First-principles data

| Compound | Space group | Case | observed | Theory | Calculated largest energy gap near the Fermi level [eV] | Calculated highest occupied to lowest unoccupied eigenvalue gap [eV] |
|---|---|---|---|---|---|---|
| Ge1 Hg2 Se4 | I-4, no. 82 | neutral germanium vacancy, 35-atom cell | undoped Ge1 Hg2 Se4 (I-4): band gap = 1.17 eV (powder, UV-vis diffuse reflectance) | PBEsol0 | 1.937 | 1.937 |
| Al2 Ga3 In2 N7 | Cm, no. 8 | neutral nitrogen vacancy (next to 2 Al, 1 Ga and 1 In), 42-atom cell | - | GGA-PBEsol | 1.723 | 0.000 |